According to GGA-PBEsol, SrGa2 (strontium digallide) (P6/mmm, No. 191) (ε_[1-100] = -3%, uniaxial) (remark: without LO-TO splitting) has a highest phonon wavenumber at q = 0 (without LO–TO splitting) of 243 1/cm. According to HSE, zinc-blende HfC (F-43m) has a calculated Eg (direct) of 0.973 eV. According to r²SCAN, TiSiC2 (Cm, No. 8) (under biaxial strain of +1.2% in the (001) plane) (remark: doubtful) has an average electron effective mass of 5.72 m₀. At the SCAN level, K2AgFeF6 (Fm-3m) shows a highest spin magnetic moment among all atomic sites of 4.234 μ_B. At the PET-MAD-S 1.6 (machine-learned potential) level, RuAl2 (Fddd, No. 70) (remark: without LO-TO splitting) shows a highest phonon wavenumber at q = 0 (without LO–TO splitting) of 466 1/cm. At the GFN1-xTB (tight binding) level, CoNiSi4 (R-3m, No. 166) (ε_[0001] = +4.5%, uniaxial) shows a mean atomic volume of 14.4 Å³ per atom. At the PET-OMat-S (machine-learned potential) level, InBSb2 (P3m1, No. 156) (remark: without LO-TO splitting) shows a highest phonon wavenumber at q = 0 (without LO–TO splitting) of 455 1/cm. According to r²SCAN, KScHf2O6 (P4/mmm) has a calculated Eg (direct) of 2.507 eV. At the PET-OMAD-S (machine-learned potential) level, Sn2ZnSeTe2 (P-3m1) shows a Voigt–Reuss–Hill shear modulus of 16.44 GPa, a Young's modulus (Voigt–Reuss–Hill average) of 44.59 GPa, a C11 of 70.28 GPa, a C12 of 41.67 GPa, a C13 of 42.85 GPa and a C33 of 70.75 GPa. According to GGA-PBEsol, RhAl (Pm-3m) (on the lattice of CoAl) has an average distance from each atom to its closest neighbor of 2.445 angstrom and a mean Rh-site bond distance (CN = 8) of 2.445 angstrom. According to PBE0, wurtzite indium monoarsenide (P6_3mc, No. 186) has a calculated Eg (direct) of 1.216 eV. Experiment gives InAs (wurtzite, P63mc) a band gap of 0.44 eV (nanostructure, 300 K, polarized photocurrent spectroscopy). At the GGA-PBEsol level, SbSe3 (P4/mmm) shows a lowest ω_opt(Γ) (< 0 if imaginary) of 39.41 1/cm.